Computed values

With r2SCAN+rVV10, we obtain for LaAs (#221) an average volume per atom of 25.9 Å³ per atom. Measurements on LaAs (Fm-3m) find a volume of 29.09 Å³/atom (diffraction). Calculations on Sr4Be3Ge3F2 (R3m) with r²SCAN yield a mass per unit volume of 4.26 g/cc, an energy above the convex hull of competing phases of 48 meV per atom, an energy of cohesion of 4.04 eV atom⁻¹ and a DOS at EF of 0.17 per eV per atom. With GGA-PBEsol, we obtain for FeCuLiF₆ (#102) an average volume per atom of 10.9 Å³ per atom. With r²SCAN, we obtain for AlIrSi (#12) a formation energy of -0.70 eV atom⁻¹. Calculations on NbLiCl₃ (#161) with r²SCAN yield a formation energy of -1.50 eV atom⁻¹. With GGA-PBE, we obtain for Mn₃O₂S (#20) a mass per unit volume of 4.33 g/cc and an energy of cohesion of 4.63 eV atom⁻¹. Calculations on Li₂RbF₃ (#62) with DD-r2SCANH with spin-orbit coupling yield a computed bandgap of 12.85 eV. Calculations on LiWF4 (P2/c) with r2SCAN+U yield a maximum on-site magnetic moment of 1.44 Bohr magnetons and a magnetic polarization J of 0.00 T. Calculations on CaThF6 (P21/m) with r²SCAN yield a mass per unit volume of 6.07 g/cc, an energy above the convex hull of competing phases of -22 meV per atom and an energy of cohesion of 6.05 eV atom⁻¹. Calculations on Sr2LaAl2NbO9 (P-3m1) with HSE yield a computed bandgap of 4.42 eV. With r2SCAN+rVV10, we obtain for Fe₂Cs₃Br₉ (#194) an energy required to release solid Br of 0.93 eV per Br atom and a mass fraction released as Br in the first step of 13.0 %. With r2SCAN+U, we obtain for PdFeKF₆ (#51) a total magnetic moment per atom of 0.00 Bohr magnetons per atom.